Computed values

With B3LYP, we obtain for NaCl-type UN a V/N of 15.7 Å3/atom. Experimentally, it has a volume of 14.62 Å³/atom (diffraction).
With rVV10, we obtain for T′-CuNd₂O₄ a V/N of 14.1 Å3/atom. Experiment gives CuNd2O4 (I4/mmm) a volume of 13.57 Å³/atom (293 K, diffraction).
Calculations on Sr(NO3)2 (space group Pa-3) with MS2 yield a unit cell dimension a of 7.794 Å. As measured, it has a = 7.83 Å (G2_1 type, cubic).
Calculations on RbPSe₆ (space group Pca2₁) (structure relaxed with r2SCAN+rVV10) with LAK yield a calculated band gap of 2.29 eV.
With r2SCAN-L, we obtain for monoclinic Cu₂GeS₃ a unit cell dimension a of 6.448 Å, a lattice parameter b of 11.266 Å, a unit-cell edge length c of 6.474 Å and an angle between the a and c axes of 108.99 degrees. In experiments on Cu2GeS3 (Cc), a = 5.3 Å (on the paper's own axes).
With r2SCAN0, we obtain for IrSe₂ (space group Pnma) a calculated band gap of 1.58 eV. As measured, IrSe2 (Pnma) has an optical gap of 1.0 eV (298 K, approximate).
With LDA, Reuss's bound, as under hydrostatic pressure, we obtain for BaFeSi4O10 (space group P4/ncc) a K0 of 89 GPa. Experiment gives BaFeSi4O10 (P4/ncc) a bulk modulus of 62 GPa (gillespite I (tetragonal), single crystal, isothermal, static compression).
Calculations on fluorite CdF₂ with r2SCAN+rVV10 yield a V/N of 12.9 Å3/atom. As measured, it has a volume of 13.03 Å³/atom (diffraction).